According to HSE06@PBE, tetragonal ordered Hf0.25Zr0.75O2 (P-42m, #111) has a theoretical E_gap of 6.15 eV.
According to DFT-PBE, RuNbCN (P-6m2) has a DOS near EF (about ±0.2 eV) of 0.751 states/eV per atom and a Fermi-surface average of vF of 3.838 10⁵ m/s.
According to TASK, cubic CsGeBr3 (Pm-3m) has an effective mass of electrons of 0.14 m₀.
According to DFT-PBEsol, In2PAs (P3m1) (P3m1 order with 33% unlike pairs) has a mass density of 5.228 g/cm3, an avg. NN distance rNN of 2.569 Å, a lattice parameter a of 4.223 Å and a c-axis length of 20.70 Å.
According to PET-OMAD-S (machine-learned potential), Ti2CdSi (P4/mmm) has a cell volume per atom of 15.9 Å3/atom.
According to DFT-PBEsol, orthorhombic magnesium zinc oxide (MgZn2O3) (Cmc21, #36) (under biaxial strain of -3% in the (001) plane) has a theoretical E_gap of 1.44 eV. As measured, MgZn2O3 (alloy, P63mc) has a band gap of 3.99 eV (film, optical transmission).
At the DFT (LDA) level, cubic HGaO2 (P213, #198) shows a theoretical smallest direct gap of 2.318 eV. Measurements on HGaO2 (α, orthorhombic, Pnma) find an optical gap of 5.27 eV (direct allowed, sol-gel film on quartz annealed at 300 C, UV-VIS absorption).
At the PET-OMat-S (machine-learned potential) level, Ti4Sn2CN (P-3m1) shows a C44 of 90.33 GPa.
At the vdW-DF-cx level, CoAgSb4 (P21/c) shows a cell volume per atom of 22.8 Å3/atom.
At the DFT-PBEsol level, monoclinic ordered In0.2Sc0.6Al0.2N (Cm, #8) shows a formation energy per atom of -1.41 eV atom⁻¹.
According to PBE+D3(BJ), monoclinic copper aluminum chloride (CuAlCl4) (P2/m, #10) has a cell volume per atom of 20.8 Å3/atom. In experiments on CuAlCl4 (Pna21), the volume is 25.06 Å³/atom (293 K, diffraction).
At the DFT-PBEsol level, MgScSe2I (I-4m2) shows a cell volume per atom of 28.9 Å3/atom.